- Cd$_4$SnS$_5$ in I4/mmm, No. 139, under an applied pressure of 0.5 GPa: PET-OMAD-S (machine-learned potential) (remark: without LO-TO splitting) ω$_{max}$(Γ) 266 1/cm
- Cu$_3$AuZn$_4$ in P4/mmm, No. 123: PBEsol (remark: without LO-TO splitting) ω$_{max}$(Γ) 206 1/cm
- Mo$_2$PtCu in Pmm2, No. 25: PET-OMat-S (machine-learned potential) (remark: without LO-TO splitting) ω$_{max}$(Γ) 226 1/cm
- CsInBiH in P3m1, No. 156: r2SCAN (remark: without LO-TO splitting) ω$_{max}$(Γ) 1411 1/cm
- double perovskite NaLa$_2$TaO$_6$, shear strain of +1.5% between the [010] and [100] directions: PBEsol (remark: without LO-TO splitting) ω$_{max}$(Γ) 725 1/cm
- BaIrNiGa in R3m, No. 160: MACE-MPA-0 (machine-learned potential) (remark: without LO-TO splitting) ω$_{max}$(Γ) 203 1/cm
- Sr$_2$Bi$_2$O$_7$ in Imma, No. 74, uniaxial [001] strain of -2.4%: PBEsol (remark: without LO-TO splitting) ω$_{max}$(Γ) 657 1/cm
- HgTe in Pmmn: PBEsol (remark: without LO-TO splitting) ω$_{max}$(Γ) 146 1/cm [lab value: HgTe (zinc blende, F-43m): highest zone-centre phonon = 116 cm⁻¹ (film, 1.5 K, resonant Raman scattering)]
- TaAlCu$_4$ in F$\bar{4}$3m, No. 216: PBEsol (remark: without LO-TO splitting) ω$_{max}$(Γ) 377 1/cm
- HgZn$_4$SSe$_4$ in R3m, No. 160, under biaxial strain of +0.5% in the (10$\bar{1}$0) plane: MACE-MPA-0 (machine-learned potential) (remark: without LO-TO splitting) ω$_{max}$(Γ) 292 1/cm
- In6AlP4As3 in R3m: PET-OMat-S (machine-learned potential) (remark: without LO-TO splitting) ω$_{max}$(Γ) 345 1/cm
- K$_2$CaCdSb$_2$ in P$\bar{4}$m2, No. 115, uniaxial [100] strain of -1.2%: r2SCAN (remark: without LO-TO splitting) ω$_{max}$(Γ) 211 1/cm
- Bi$_3$AsSe$_6$ in R3m, No. 160, under biaxial strain of +2% in the (0001) plane: GFN1-xTB (tight binding) (remark: without LO-TO splitting) ω$_{max}$(Γ) 235 1/cm
- Cd$_2$OTe in I$\bar{4}$2d, No. 122, +3% (001) biaxial strain, out-of-plane dimension fixed: PET-OMat-S (machine-learned potential) (remark: without LO-TO splitting) ω$_{max}$(Γ) 339 1/cm
- KHI2 in I4/mcm, +1.5% biaxial strain in the (001) plane: PBEsol (remark: without LO-TO splitting) ω$_{max}$(Γ) 877 1/cm
- GaAl$_4$Sb$_5$ in Cm, No. 8: PET-OMat-S+D3(BJ) (machine-learned potential) (remark: without LO-TO splitting) ω$_{max}$(Γ) 327 1/cm
- SiCl$_4$ in I$\bar{4}$2m, No. 121, keeping the SiBr$_4$ lattice: r2SCAN+D3(BJ) (remark: without LO-TO splitting) ω$_{max}$(Γ) 593 1/cm
- Y$_2$NiMg in P4/mmm, No. 123: PBEsol (remark: without LO-TO splitting) ω$_{max}$(Γ) 217 1/cm
- delafossite AgInO2 in R-3m, -1% uniaxial strain along [11-20]: SOGGA (remark: without LO-TO splitting) ω$_{max}$(Γ) 606 1/cm [lab value: unstrained AgInO2 (3-layer polytype, R-3m): highest zone-centre phonon = 614 cm⁻¹ (powder, Raman)]
- ScYTl2Te3S in Pm: PET-MAD-S 1.6 (machine-learned potential) (remark: without LO-TO splitting) ω$_{max}$(Γ) 251 1/cm
- AgCd$_2$AlTe$_4$ in I$\bar{4}$2m, No. 121, under an applied pressure of 4.5 GPa: PBEsol (remark: without LO-TO splitting) ω$_{max}$(Γ) 332 1/cm
- Mg$_3$BN$_3$ in P6$_3$/mmc, No. 194, uniaxial [1$\bar{1}$00] strain of +3%: PBEsol (remark: without LO-TO splitting) ω$_{max}$(Γ) 1804 1/cm
- GaAl$_3$P$_3$As in Pmm2, No. 25: r2SCAN (remark: without LO-TO splitting) ω$_{max}$(Γ) 465 1/cm
- LaGa$_3$Al$_4$ in P4/mmm, No. 123: PET-OMat-S (machine-learned potential) (remark: without LO-TO splitting) ω$_{max}$(Γ) 317 1/cm
- YCu$_5$Te in P4/mmm, No. 123: PET-OMat-S (machine-learned potential) (remark: without LO-TO splitting) ω$_{max}$(Γ) 199 1/cm
- delta′-Ti$_2$N: SevenNet-0 (machine-learned potential) (remark: without LO-TO splitting) ω$_{max}$(Γ) 519 1/cm
- Na$_2$CdSnS$_4$ in I$\bar{4}$, No. 82, shear strain of +1.12% between the [110] and [001] directions: PBEsol (remark: without LO-TO splitting) ω$_{max}$(Γ) 344 1/cm
- 27R-SiC in R3m, No. 160, +3% [1$\bar{1}$00] uniaxial strain, lateral dimensions fixed: non-SCC DFTB (tight binding) (remark: without LO-TO splitting) ω$_{max}$(Γ) 780 1/cm [lab value: unstrained SiC (3-layer polytype, F-43m): highest zone-centre phonon = 795 cm⁻¹ (Raman)]
- K2PbHfTe4 in #10: AM05 (remark: without LO-TO splitting) ω$_{max}$(Γ) 146 1/cm
- La2PTe in R-3m, on the lattice of La2AsTe: PBEsol (remark: without LO-TO splitting) ω$_{max}$(Γ) 239 1/cm
- Cd$_2$Fe$_3$Si in R$\bar{3}$m, No. 166, under biaxial strain of +0.8% in the (0001) plane: r2SCAN (remark: without LO-TO splitting) ω$_{max}$(Γ) 412 1/cm
- Nb$_2$Ti$_2$GeSi in P4mm, No. 99: PBEsol (remark: without LO-TO splitting) ω$_{max}$(Γ) 405 1/cm